mBEEF gives Co₃Mo₂Si₄ in Imm2 (ε_biax = +3.6% in the (001) plane) a calculated VBM–CBM gap of 0.00 eV. When Bi2S3 (Pnma) is measured, the volume is 25.36 Å³/atom (diffraction). DFT (r2SCAN) predicts that Bi₂S₃ in P2₁/m has a mean atomic volume of 29.3 A^3/atom.